As measured, Hg3AsS4Cl (P63mc) has a = 7.45, c = 9.022 Å (single crystal, 293 K, single-crystal X-ray diffraction). RPBE gives Hg3AsS4Cl [#186] (remark: it relaxed far from the starting structure) an a-axis lattice constant of 7.623 Å and a c-axis length of 12.757 Å.
In experiments on SnCs2Br6 (Fm-3m), a = 10.79 Å (J1_1 (K2PtCl6 type), diffraction). HSEsol predicts that cubic SnCs2Br6 has an a-axis lattice constant of 10.826 Å.
Experimentally, Fe4O5 (Cmcm) has a = 2.891, b = 9.802, c = 12.58 Å (orthorhombic, N=3 member, X-ray diffraction, on the paper's own axes). r2SCAN0 gives Fe4O5 [Cmcm] an a-axis lattice constant of 2.858 Å, a unit-cell parameter b of 9.851 Å and a c-axis length of 12.514 Å.
As measured, GaNbNi2 (Fm-3m) has a = 5.956 Å (experimental value quoted from Waki et al.). revTPSS gives L21 GaNbNi2 an a-axis lattice constant of 5.912 Å.
As measured, CaB6 (Pm-3m) has a = 4.152 Å. HSE06+D3 gives CaB6 [#221] an a-axis lattice constant of 4.101 Å.
As measured, Cu3YBa2O7 (Pmmm) has a = 3.813, b = 3.881, c = 11.63 Å (diffraction, on the paper's own axes). revPBE+D3 gives Cu3YBa2O7 [#47] an a-axis lattice constant of 3.806 Å, a unit-cell parameter b of 3.903 Å and a c-axis length of 11.611 Å.
As measured, AlNi (Pm-3m) has a = 2.88 Å (CsCl type, 298 K). BLYP predicts that B2 AlNi has an a-axis lattice constant of 2.922 Å.
Experimentally, Eu3S4 (I-43d) has a = 8.314 Å (diffraction). AM05 predicts that Eu3S4 [#220] has an a-axis lattice constant of 8.417 Å.
Experiment gives SnCsCl3 (Pm-3m) a = 5.589 Å (powder XRD). HSE06+D3 gives cubic perovskite SnCsCl3 an a-axis lattice constant of 5.521 Å.
Measurements on CdLi2GeS4 (Pmn21) find a = 7.737, b = 6.85, c = 6.369 Å (296 K, diffraction, on the paper's own axes). r2SCAN0 gives wurtzite-stannite CdLi2GeS4 an a-axis lattice constant of 7.742 Å, a unit-cell parameter b of 6.840 Å and a c-axis length of 6.376 Å.
As measured, B4C (R-3m) has a = 5.631, c = 12.144 Å (rhombohedral). GGA-PBE gives rhombohedral B4C [R-3m] an a-axis lattice constant of 5.642 Å and a c-axis length of 12.107 Å.
Measurements on Mo3Ni2O8 (P63mc) find a = 5.747, c = 9.863 Å (15 K, neutron powder diffraction). r²SCAN predicts that Mo3Ni2O8 [#186] has an a-axis lattice constant of 5.727 Å and a c-axis length of 9.907 Å.
As measured, InTbO3 (P63cm) has a = 6.319, c = 12.295 Å (hexagonal YMnO3 type). GGA-PBEsol gives InTbO3 [#185] an a-axis lattice constant of 6.297 Å and a c-axis length of 12.234 Å.
In experiments on SnTe (Fm-3m), a = 6.327 Å (β, cubic). rev-vdW-DF2 predicts that rock-salt SnTe has an a-axis lattice constant of 6.375 Å.
In the lab, Mn2P2O7 (C2/m) shows a = 6.62, b = 8.578, c = 4.538 Å (powder, 296 K, X-ray diffraction, on the paper's own axes). PBE0 predicts that thortveitite-type Mn2P2O7 has an a-axis lattice constant of 6.642 Å, a unit-cell parameter b of 8.595 Å, a c-axis length of 4.564 Å and a β of 102.84 deg.
Measurements on AlO2H (Pmn21) find a = 2.832, b = 4.224, c = 4.713 Å (diffraction, on the paper's own axes). rVV10 gives AlO2H [#31] an a-axis lattice constant of 2.871 Å, a unit-cell parameter b of 4.287 Å and a c-axis length of 4.788 Å.